DFT results

We ran HLE17 on Bi2InS4I in C2/m and found that its calculated smallest direct gap is 1.983 eV.
When GaBr2 in Cm is calculated with rev-vdW-DF2, the volume is 33 Å³/atom.
When Al$_{4}$InPSb$_{4}$ in I-4, #82 is calculated with PBEsol, the volume is 28 Å³/atom.
In experiments on SiO2 (amorphous), the electron mass is 0.5 m_e (film, tunnelling effective mass, thermally grown thin oxide, Fowler-Nordheim tunnelling). We ran vdW-DF-C09 on low quartz (SiO$_{2}$) (strained +4.5% in shear between [0001] and [11-20]) and found that its mean electron mass is 1.46 m_e.
In experiments on unstrained CsScH2P2O8 (P21/c), the volume is 12.88 Å³/atom (295 K, diffraction). When CsScH2P2O8 in P21/c (+4.5% uniaxial strain along [100]) is calculated with PBEsol, the volume is 13 Å³/atom.
We ran PBEsol on Ba2BiNbO6 in C2/m and found that its lowest optical phonon at the zone centre (negative if imaginary) is 62.41 cm⁻¹.
When C$_{18}$H$_{10}$Cl$_{2}$O$_{2}$S$_{2}$ in P-1, #2 ([100] axis strained uniaxially by -1.2%) is calculated with rVV10, the lowest optical phonon at the zone centre (negative if imaginary) is 58.08 cm⁻¹.
We ran AM05 on MnMgSe$_{2}$ in P-4m2, #115 (remark: doubtful: it includes the strain energy of another functional's geometry) and found that its energy of formation is -0.7 eV/atom.
When Fe2Pt7 in P-31m is calculated with MS2, the calculated band gap is 0.0 eV.
When AlGa$_{3}$N$_{2}$As$_{2}$ in Pm, #6 is calculated with r2SCAN, the lattice constant a is 4.946 Å, the lattice constant b is 3.593 Å, the lattice constant c is 7.310 Å, the density is 5.293 g/cm³, the mean distance to the nearest neighbour is 2.051 Å and the β of the conventional cell is 90.22 °.
Measurements on TaO2 (P42/mnm) find a density of 10 g/cm³ (tetragonal, 298 K) and a = 4.709, c = 3.065 Å (tetragonal). We ran r2SCAN on rutile TaO$_{2}$ in P4$_{2}$/mnm, #136 and found that its density is 10.02 g/cm³, its mean distance to the nearest neighbour is 2.001 Å, its lattice constant a is 4.974 Å, its lattice constant c is 2.852 Å and its mean distance from the Ta site to its 6 nearest neighbours is 2.055 Å.
We ran optB88-vdW+SOC on SnCo$_{7}$FeTa$_{3}$ in R3m, #160 and found that its net moment is 0.3 μB/atom.
When Sn$_{2}$Si$_{6}$C$_{7}$Ge in R3m, #160 is calculated with r2SCAN, the density of states within about 0.4 eV of the Fermi level is 0.088 states/eV per atom.
When La2CuN3 in Immm (+2.4% biaxial strain in the (100) plane, other dimensions held) is calculated with HSE06, the net moment is 0.0 μB/atom.
When CuCoO$_{4}$ in Cmmm, #65 is calculated with r2SCAN, the volume is 9 Å³/atom.
We ran HSE06 on Ti$_{2}$CoS$_{4}$ in C2/m, #12 (remark: doubtful: it includes the strain energy of another functional's geometry) and found that its energy of formation is -1.2 eV/atom.
When AuGa4Sb in R-3m is calculated with PET-MAD-S 1.6 (machine-learned potential) (remark: without LO-TO splitting), the top optical phonon is 169 cm-1.
When PtCo$_{5}$Mn$_{2}$ in P4mm, #99 ((110) in-plane biaxial strain of +3%, no out-of-plane cell relaxation) is calculated with PBEsol, the density of states within about 0.2 eV of the Fermi level is 0.928 states/eV per atom, the spin polarisation near the Fermi level is -41.96 %, the largest spin moment on one atom is 3.433 μB, the energy relative to the unstrained cell is 26.70 meV/atom and the mean in-plane stress, positive in tension is 11.86 GPa.
When ZnO2 in Pa-3 (-3% uniaxial strain along [111]) is calculated with r2SCAN, the volume is 10 Å³/atom.
We ran r2SCAN on HgCd$_{3}$S$_{2}$Te$_{2}$ in Pmm2, #25 (remark: without LO-TO splitting) and found that its top optical phonon is 259 cm-1.
We ran LDA on Y$_{2}$GeBr$_{2}$ in P-3m1, #164 and found that its energy of formation is -1.7 eV/atom.
When TiPdNi4 in F-43m (+2.4% uniaxial strain along [001]) is calculated with HSEsol, the density of states within about 0.2 eV of the Fermi level is 0.417 states/eV per atom.
We ran r²SCAN+SOC on Nb$_{5}$Ba$_{2}$O$_{9}$ in P4/mmm, #123 and found that its density of states within about 0.4 eV of the Fermi level is 0.177 states/eV per atom.
When Ga$_{6}$Te$_{2}$Se$_{3}$S in P3m1, #156 is calculated with SevenNet-0+D3(BJ) (machine-learned potential), the lowest optical phonon at the zone centre (negative if imaginary) is 14.93 cm⁻¹.